Simulation summary

- CdTe, [001], [110] shear strain component = +3%: HSE06 (remark: without LO-TO splitting) ω_max(Γ) 137 cm⁻¹ [expt.: unstrained CdTe (F-43m): highest zone-centre phonon = 141 cm⁻¹ (Raman scattering)]
- Al2Ge2O7 (C2/m): SevenNet-0 (machine-learned potential) (remark: without LO-TO splitting) ω_max(Γ) 1070 cm⁻¹
- Cs4TlCl5 (I4), +2.4% [100] uniaxial strain, lateral dimensions fixed: PBEsol (remark: without LO-TO splitting) ω_max(Γ) 122 cm⁻¹
- Al3B2P3As2 (R3m), +1.5% biaxial strain in the (0001) plane: r2SCAN (remark: without LO-TO splitting) ω_max(Γ) 743 cm⁻¹
- NbVS3Te (P3m1): rVV10 (remark: without LO-TO splitting) ω_max(Γ) 366 cm⁻¹
- LiSc2TaO6 (R3), +0.75% biaxial strain in the (0001) plane: PBEsol (remark: without LO-TO splitting) ω_max(Γ) 728 cm⁻¹
- Bi4Te3 (R-3m): r2SCAN+D3(BJ) (remark: without LO-TO splitting) ω_max(Γ) 141 cm⁻¹
- tetragonal SrHfO3 (I4/mcm), +4.5% biaxial strain in the (100) plane, other dimensions held: PBEsol (remark: without LO-TO splitting) ω_max(Γ) 732 cm⁻¹
- open-framework Si (Si24) (Cmcm): PBEsol (remark: without LO-TO splitting) ω_max(Γ) 528 cm⁻¹ [expt.: Si (diamond cubic, Fd-3m): highest zone-centre phonon = 520 cm⁻¹ (single crystal, micro-Raman)]
- Mo3Te5Se (R3): rVV10 (remark: without LO-TO splitting) ω_max(Γ) 284 cm⁻¹
- VHfWC3 (P-3m1): PET-OMAD-S (machine-learned potential) (remark: without LO-TO splitting) ω_max(Γ) 702 cm⁻¹
- scheelite-type HfSiO4 (I41/a): PBEsol (remark: without LO-TO splitting) ω_max(Γ) 886 cm⁻¹ [expt.: HfSiO4 (I41/amd): highest zone-centre phonon = 1018 cm⁻¹ (Raman spectroscopy)]
- MoCu2Ag (P4/mmm): MACE-MPA-0 (machine-learned potential) (remark: without LO-TO splitting) ω_max(Γ) 200 cm⁻¹
- beta-ZrSi (Cmcm): SOGGA (remark: without LO-TO splitting) ω_max(Γ) 417 cm⁻¹
- NiAs-type SnCu, +2.4% isotropic strain within the (10-10) plane: r2SCAN (remark: without LO-TO splitting) ω_max(Γ) 202 cm⁻¹
- MgInAlTe4 (I-4), +2% [100] uniaxial strain: r2SCAN (remark: without LO-TO splitting) ω_max(Γ) 316 cm⁻¹